Computed values

monoclinic lutetium sesquioxide
functional: hybrid DFT (HSE06)
calculated largest gap near E<sub>F</sub>: 5.693 eV
calculated electronic gap between occupied and empty levels: 5.693 eV
expt.: Lu2O3 (Ia-3): band gap 5.5 eV (optical edge)

tetragonal intermetallic NbMoAl<sub>2</sub> (P4mm, No. 99)
functional: RPA@r2SCAN
ΔE<sub>mix</sub> vs. P4/nmm MoAl and P4/nmm NbAl: 3.527 meV per atom